Calculated properties

RuCoSnAl (P4mm), under biaxial strain of -1% in the (001) plane by CHGNet 0.3.0 (machine-learned potential) → energy relative to the unstrained cell 1.264 meV/atom, mean in-plane stress, positive in tension -1.360 GPa
TaTiWMo (Pmmn), -3% uniaxial deformation along [100] by MACE-MPA-0 (machine-learned potential) → energy relative to the unstrained cell 12.14 meV/atom, uniaxial stress, positive in tension -7.596 GPa
niobium pentoxide (Nb2O5) (Pmmn), under biaxial strain of +1.5% in the (010) plane by r²SCAN → volume 14.3 Å³ per atom [experimental value: unstrained Nb2O5 (C2/c): volume = 11.91 Å³/atom (diffraction)]
LiCaP (P-62m), (0001) biaxial strain, ε∥ = +2%, ε⊥ = 0 by PBEsol → mean distance to the nearest neighbour 2.769 Å, shortest distance from Li to its first shell of neighbours 2.641 Å, longest distance from Li to its first shell of neighbours 3.289 Å